compound  space group  system  functional  remark  magnetic moment [μB per atom]  measured
tetragonal rutile O₂V  -  at 10 GPa  r2SCAN+SOC  -  0.33  -
Mn3Pt2  P4/mmm  +2% uniaxial strain along [100], other dimensions held  r²SCAN  not the ground state  2.58  -
Ag₂CoSe₄Sn  I4̄, No. 82  -  PBEsol+SOC  not the ground state  0.34  -
Mn3Si  Pm-3n  -  LDA  -  0.22  -
L21 Co₂GaTa  -  -2.4% biaxial strain in the (001) plane  HSE  -  0.50  -
Co₂Lu₂Mn  Immm, No. 71  on the lattice of Y2MnCo2  HISS  doubtful: it relaxed to a cell whose proportions differ from the given one's by over 8%  1.44  -
Co₃Fe₂Mn  P4/mmm, No. 123  +2.4% biaxial strain in the (110) plane  HISS  -  2.47  -
Mn₃Nb₂Ti  P4/mmm, No. 123  -0.5% uniaxial strain along [100]  r²SCAN  -  0.08  -
WRu2Ni  P4/mmm  on the lattice of NbRu2Ni  r2SCAN+rVV10  -  0.00  -
Co2FeSi  Fm-3m  +2.25% biaxial strain in the (001) plane, other dimensions held  HSE  -  1.50  unstrained Co2FeSi (Heusler L2_1, Fm-3m): saturation moment per atom 1.5 μB (low temperature magnetometry)
La2InFeO6  R-3  -  HSE  not the ground state  0.50  -
RbSe₂V  I4̄m2, No. 119  -  HSE  -  0.50  -
Ni5Ag  P4/mmm  -  OFR2  -  0.50  -
Er₃InO  Pm3̄m, No. 221  on the lattice of Sc3InO  mBEEF  -  1.54  -
Sr3VO4  P2/c  -  WC  -  0.00  -
CoFeNi₄Ta₂  Cmmm, No. 65  -  LDA  -  0.24  -